Computed values

r2SCAN run on CoNbB2 [Pnma] finished: formation energy = -0.6 eV per atom
r2SCAN run on Zr3P(101) slab [P4_2/n] finished: surface energy = 1.9 J/m²
an optimally tuned hybrid (PBE-based, with a spin-orbit correction) run on TlCaPO4·6H2O [Pmn2_1] finished: calculated excess of the least direct gap over the band gap, by the optimally tuned hybrid = 0.09 eV
strained cells' stresses (r2SCAN+rVV10) run on AlInCu2Se4 [I-4] finished: longitudinal modulus, as AMSET was given it = 104 GPa
anisotropic Eliashberg theory in r2SCAN run on Zr2Hf2N3 [C2/m] finished: superconducting temperature by anisotropic Eliashberg theory in r2SCAN = 2.1 K
r2SCAN run on Ti3AsN2 [P6_3/mmc] finished: density = 5.85 g/cm³, energy above competing phases = 99 meV/atom, cohesive energy = 5.97 eV/atom, states at Fermi level = 0.59 per eV per atom
HSE06 run on polar orthorhombic HfO2 [Pca2_1] finished: calculated least direct gap = 6.33 eV; vs measured: HfO2 (monoclinic, P21/c): smallest direct gap 5.61 eV (powder, 300 K, diffuse reflectance)
r2SCAN+rVV10 run on BaMnSe2 [Pnma] finished: magnetic moment = 0.0 μB per atom
r2SCAN run on Au2Ag3Ba3 [Cmcm] finished: shear modulus = 15 GPa, Young's modulus = 39 GPa
r2SCAN, Reuss's bound at 300 K run on Nb2Pt [P42/mnm] finished: Reuss bulk modulus at 300 K by r2SCAN = 220.5 GPa
r2SCAN's bands fitted to HSE06's (with spin-orbit coupling) run on chalcopyrite MgGeAs2 finished: band gap of the bands used, in HSE06 with spin-orbit coupling = 1.50 eV
r2SCAN+U run on MnTeO4 [P2/c] finished: shear modulus = 63.9 GPa, Young's modulus = 166 GPa